## Sc3CuPd (P2/m)
GGA-PBEsol results
remark: without LO-TO splitting
highest optical phonon frequency at Γ: 250 1/cm

## Mo3 Ru1 (P2$_1$/m)
r²SCAN results
cell volume per atom: 15.3 Å3/atom

## Ca2RuO4 (I4/mmm)
MACE-MPA-0 (machine-learned potential) results
cell volume per atom: 12.9 Å3/atom
measured: Ca2RuO4 (Pbca): volume 12.69 Å³/atom (diffraction)

## Cd3 Se5 Te1 Zn3 (P3m1), +1.6% biaxial strain parallel to (0001)
M05-2X results
calculated E$_g$: 3.79 eV

## FeB (P-6m2), +0.75% uniaxial strain along [1-100]
WC results
DOS near E$_F$ (about ±0.2 eV): 0.448 states/eV per atom
avg. Fermi velocity v$_F$: 3.597 10⁵ m/s

## stannite copper cadmium tin selenide (I$\bar{4}$2m)
LDA results
cell volume per atom: 23.4 Å3/atom
measured: volume 24.26 Å³/atom (diffraction)

## C$_{14}$H$_8$O$_2$ (P2$_1$/c)
r2SCAN+D3(BJ) results
remark: doubtful
hole eff. mass (directional harmonic avg.): 6.038 m_0

## Fe3 Ni5 Pt2 (P4/mmm)
GGA-PBEsol results
ΔH$_f$: -0.04 eV per atom

## Mo2 Pt2 Se10 V1 (P$\bar{3}$m1)
rVV10 results
density ρ: 7.147 g/cm³
avg. NN distance r$_{NN}$: 2.570 Å
lattice parameter a: 3.599 Å
unit-cell edge length c: 29.47 Å
average distance from the Pt site to its 6 nearest neighbors: 2.530 Å

## C$_7$H$_{10}$O$_5$ (P1)
r2SCAN+rVV10 results
calculated E$_g$: 5.30 eV

## InGaSe2 (P42/m)
PET-OMat-S (machine-learned potential) results
ΔH$_f$: -0.41 eV per atom

## Nb5In3 (Cmmm)
GGA-PBEsol results
cell volume per atom: 18.6 Å3/atom

## Ba4 S1 Se4 Sr1 (Immm)
PET-OMat-S (machine-learned potential) results
lowest q = 0 optical phonon frequency ν$_{opt}$ (minus sign if imaginary): 42.25 1/cm

## Cl5 K1 Na4 (Immm)
HSE results
ΔH$_f$: -1.95 eV per atom

## ZrSnPtS6 (P3m1), +1% biaxial strain in the (0001) plane, other dimensions held
revTPSS results
electron effective mass m*: 0.60 m_0

## Ge1 Mg2 O6 Si1 (P1), -0.75% strain applied along the [001] axis
rigid-ion Morse (force field) results
remark: doubtful: it relaxed to a cell whose proportions differ from the given one's by over 8%
strain energy: 0.276 meV per atom
uniaxial stress σ (positive in tension): -1.100 GPa

## SnSi5C6 (R3), -3% uniaxial strain along [0001]
HSE06@PBE results
calculated lowest direct bandgap: 3.857 eV

## B2PAs (R3m), -1.2% biaxial strain in the (10-10) plane
GGA-PBEsol results
cell volume per atom: 12.3 Å3/atom

## Mn1 Ni4 Pt1 Ru2 (P4/mmm)
MACE-MPA-0 (machine-learned potential) results
elastic stiffness c44: 134.6 GPa
ν$_{VRH}$: 0.306
polycrystalline longitudinal sound velocity: 5.602 km/s
S-wave velocity of the polycrystalline material: 2.959 km/s
Θ$_D$ (elastic): 422.5 K

## Ga1 La2 Ni1 O6 (R$\bar{3}$)
r²SCAN results
DOS near E$_F$ (about ±0.2 eV): 0.183 states/eV per atom
spin polarization near E$_F$: 100 %
maximum site-projected spin moment: 0.982 μ_B

## La2STeH2 (P-3m1), +3% uniaxial strain along [1-100], other dimensions held
evGW0@r2SCAN results
calculated E$_g$: 3.09 eV

## B4 Cu2 Mn1 (Immm)
SCAN+rVV10 results
DOS near E$_F$ (about ±0.2 eV): 0.244 states/eV per atom
spin polarization near E$_F$: 18.12 %
maximum site-projected spin moment: 2.704 μ_B

## Cd1 Cs2 Se3 Sn1 Te1 (Cmm2)
SevenNet-l3i5 (machine-learned potential) results
ΔH$_f$: -0.80 eV per atom

## Pt1 Ta2 (I4/mmm)
revTPSS results
DOS near E$_F$ (about ±0.2 eV): 0.952 states/eV per atom
avg. Fermi velocity v$_F$: 3.927 10⁵ m/s

## NiAs-type magnesium telluride
M06 results
calculated lowest direct bandgap: 3.684 eV
measured: MgTe (F-43m): band gap 3.6 eV

## Zr2TiPd2Ni2As4 (Pm), +3% biaxial strain in the (001) plane
mTASK results
optical reflectance for 589 nm light: 50.23 %
optical constant n at 589 nm: 3.516
extinction coefficient at 589 nm: 2.804
optical constant n at 193 nm: 1.873
extinction coefficient at 193 nm: 1.920

## C$_3$H$_3$N$_7$S$_3$ (P$\bar{1}$), at a pressure of 1.5 GPa
HSE06+D3 results
calculated lowest direct bandgap: 1.655 eV

## Al2 Co3 Fe1 (P4/mmm), +0.5% strain applied along the [001] axis
MGGAC results
calculated E$_g$: 0.00 eV

## As1 C2 Hf4 S1 (P$\bar{6}$m2)
MS-PBEl results
DOS near E$_F$ (about ±0.2 eV): 0.314 states/eV per atom

## C$_{10}$H$_6$Cl$_2$CuI$_4$N$_2$ (P$\bar{1}$)
vdW-DF-C09 results
magnetization M: 0.04 μB/atom

## Mn2Al (I4/mmm), -0.5% biaxial strain in the (110) plane
r²SCAN results
out-of-plane strain normal to (110): 0.310 %

## Al4 Co1 Ir1 Rh2 (R$\bar{3}$m)
r²SCAN results
ΔH$_f$: -0.98 eV per atom